- Pt3Se4 (space group R-3m): rev-vdW-DF2 unit-cell edge length a 3.772 angstrom, c lattice constant 34.25 angstrom, density 10.64 g/cc, avg. NN distance rNN 2.494 angstrom
- Zr5S4 (space group I4/m): r2SCAN meta-GGA unit-cell edge length a 10.20 angstrom, c lattice constant 3.557 angstrom, density 5.243 g/cc, avg. NN distance rNN 2.652 angstrom, distance from sulfur to the closest atom in its first coordination shell 2.644 angstrom, longest S bond length in the first coordination shell 2.716 angstrom
- C (carbon) (space group No. 166): r2SCAN+rVV10 unit-cell edge length a 2.455 angstrom, c lattice constant 20.52 angstrom, density 2.235 g/cc, avg. NN distance rNN 1.418 angstrom, distance from carbon to the closest atom in its first coordination shell 1.418 angstrom, longest C bond length in the first coordination shell 1.418 angstrom [observed: C (hexagonal diamond, P63/mmc): density = 3.51 g/cm³ (theoretical density)]
- ZrPdSb (space group No. 62): DFT (PBEsol) unit-cell edge length a 6.764 angstrom, lattice parameter b 4.302 angstrom, c lattice constant 7.918 angstrom, density 9.209 g/cc, avg. NN distance rNN 2.721 angstrom [observed: a = 6.814, b = 4.289, c = 7.87 Å (diffraction, on the paper's own axes)]
- GaB5N3P3 (space group No. 8): r2SCAN meta-GGA unit-cell edge length a 11.41 angstrom, lattice parameter b 2.824 angstrom, c lattice constant 7.534 angstrom, density 3.621 g/cc, avg. NN distance rNN 1.698 angstrom, angle β between the conventional lattice vectors a and c 102.2 deg
- Sr2NbN3 (space group C2/c), +1% biaxial strain in the (001) plane: HSE06 hybrid DFT unit-cell edge length a 6.073 angstrom, lattice parameter b 11.34 angstrom, c lattice constant 12.47 angstrom, density 4.798 g/cc, avg. NN distance rNN 2.145 angstrom, distance from strontium to the closest atom in its first coordination shell 2.603 angstrom [observed: Sr2NbN3 (C2/c): a = 5.986, b = 11.227, c = 12.546 Å (cell quoted from ICSD 51028, on the paper's own axes)]
- Mo3Co3Ru (space group No. 160), under an applied pressure of 8 GPa: DFT (PBEsol) unit-cell edge length a 2.615 angstrom, c lattice constant 44.79 angstrom, density 10.63 g/cc, avg. NN distance rNN 2.556 angstrom, mean bond length between the Ru site and its 12 nearest neighbours 2.571 angstrom
- HfRh5 (space group Cmmm), +1.5% biaxial strain in the (100) plane: r2SCAN meta-GGA unit-cell edge length a 3.806 angstrom, lattice parameter b 11.92 angstrom, c lattice constant 3.928 angstrom, density 12.92 g/cc, avg. NN distance rNN 2.710 angstrom, distance from hafnium to the closest atom in its first coordination shell 2.735 angstrom
- MgHg3Se3Te (space group No. 156), -3% biaxial strain parallel to (11-20): r2SCAN meta-GGA unit-cell edge length a 4.353 angstrom, c lattice constant 13.94 angstrom, density 6.971 g/cc, avg. NN distance rNN 2.638 angstrom, distance from tellurium to the closest atom in its first coordination shell 2.761 angstrom, longest Te bond length in the first coordination shell 2.814 angstrom
- Ag5Al6 (space group No. 71), under an applied pressure of 4.5 GPa: DFT (PBEsol) unit-cell edge length a 4.212 angstrom, lattice parameter b 6.720 angstrom, c lattice constant 12.49 angstrom, density 6.589 g/cc, avg. NN distance rNN 2.647 angstrom, distance from aluminum to the closest atom in its first coordination shell 2.619 angstrom
- Ga2Mg5Bi (space group No. 139): r2SCAN meta-GGA unit-cell edge length a 6.303 angstrom, c lattice constant 8.649 angstrom, density 4.543 g/cc, avg. NN distance rNN 3.105 angstrom, distance from magnesium to the closest atom in its first coordination shell 3.105 angstrom, longest Mg bond length in the first coordination shell 3.151 angstrom
- Ni3O4 (space group No. 65): r2SCAN meta-GGA unit-cell edge length a 5.830 angstrom, lattice parameter b 7.890 angstrom, c lattice constant 2.857 angstrom, density 6.066 g/cc, avg. NN distance rNN 1.911 angstrom, distance from oxygen to the closest atom in its first coordination shell 1.871 angstrom
- MgMnO2 (space group P21/m): r2SCAN meta-GGA unit-cell edge length a 7.429 angstrom, lattice parameter b 3.053 angstrom, c lattice constant 7.518 angstrom, density 4.598 g/cc, avg. NN distance rNN 2.121 angstrom, angle β between the conventional lattice vectors a and c 109.5 deg
- NiCo6Ag (space group P4/mmm): r2SCAN meta-GGA unit-cell edge length a 3.623 angstrom, c lattice constant 7.105 angstrom, density 9.260 g/cc, avg. NN distance rNN 2.484 angstrom, distance from silver to the closest atom in its first coordination shell 2.562 angstrom, longest Ag bond length in the first coordination shell 2.619 angstrom
- Rb2Ag2HfS4 (space group No. 21): r2SCAN meta-GGA unit-cell edge length a 6.082 angstrom, lattice parameter b 13.50 angstrom, c lattice constant 6.057 angstrom, density 4.631 g/cc, avg. NN distance rNN 2.684 angstrom
- CuAlSSe (space group No. 24), +1% biaxial strain parallel to (010): HSE06 hybrid DFT unit-cell edge length a 5.396 angstrom, lattice parameter b 5.553 angstrom, c lattice constant 10.87 angstrom, density 4.112 g/cc, avg. NN distance rNN 2.323 angstrom, distance from copper to the closest atom in its first coordination shell 2.343 angstrom
- PdCo2Sn4 (space group C2/m), -0.8% biaxial strain in the (100) plane: r2SCAN meta-GGA unit-cell edge length a 12.64 angstrom, lattice parameter b 4.082 angstrom, c lattice constant 5.120 angstrom, density 9.030 g/cc, avg. NN distance rNN 2.606 angstrom, distance from tin to the closest atom in its first coordination shell 2.583 angstrom
- Sn3As4 (space group No. 215), under an applied pressure of 2 GPa: r2SCAN meta-GGA unit-cell edge length a 5.735 angstrom, density 5.773 g/cc, avg. NN distance rNN 2.630 angstrom, distance from tin to the closest atom in its first coordination shell 2.630 angstrom, longest Sn bond length in the first coordination shell 2.630 angstrom, ΔV/V0 -4.186 %
- Li9NTe3 (space group No. 221): DFT (PBEsol) unit-cell edge length a 6.031 angstrom, density 3.476 g/cc, avg. NN distance rNN 2.354 angstrom
- Ge3Si8C (space group P3m1): r2SCAN meta-GGA unit-cell edge length a 3.775 angstrom, c lattice constant 18.59 angstrom, density 3.289 g/cc, avg. NN distance rNN 2.275 angstrom
- Fe2Si (diiron silicide) (space group No. 164), +1% biaxial strain parallel to (0001): DFT (PBEsol) unit-cell edge length a 3.923 angstrom, c lattice constant 4.749 angstrom, density 7.332 g/cc, avg. NN distance rNN 2.366 angstrom, distance from iron to the closest atom in its first coordination shell 2.361 angstrom, longest Fe bond length in the first coordination shell 2.421 angstrom [observed: unstrained Fe2Si (hexagonal, P-3m1): a = 4.05, c = 5.09 Å; unstrained Fe2Si (phase not stated): density = 7 g/cm³]
- C2H6O6 (space group No. 14), under an applied pressure of 6 GPa: HSE06+D3 (remark: doubtful: two programs disagree under rVV10) unit-cell edge length a 5.782 angstrom [observed: C2H6O6 (P21/c): a = 6.121, c = 11.89 Å (298 K, powder X-ray diffraction, on the paper's own axes)]
- HfTiAu8Zn6 (space group No. 65), uniaxial strain ∥ [100]: +1.2%: r2SCAN meta-GGA unit-cell edge length a 6.867 angstrom, lattice parameter b 13.12 angstrom, c lattice constant 5.795 angstrom, density 13.96 g/cc, avg. NN distance rNN 2.744 angstrom, distance from gold to the closest atom in its first coordination shell 2.715 angstrom
- XeF2 (xenon difluoride) (space group No. 139), uniaxial strain ∥ [001]: -1.5%: HSE06+D3 unit-cell edge length a 4.406 angstrom, c lattice constant 7.043 angstrom, density 4.111 g/cc, avg. NN distance rNN 1.995 angstrom, distance from fluorine to the closest atom in its first coordination shell 1.995 angstrom, longest F bond length in the first coordination shell 1.995 angstrom [observed: unstrained XeF2 (body-centered tetragonal, I4/mmm): a = 4.315, c = 6.995 Å; unstrained XeF2 (tetragonal, I4/mmm): density = 4.32 g/cm³ (calculated from crystal structure)]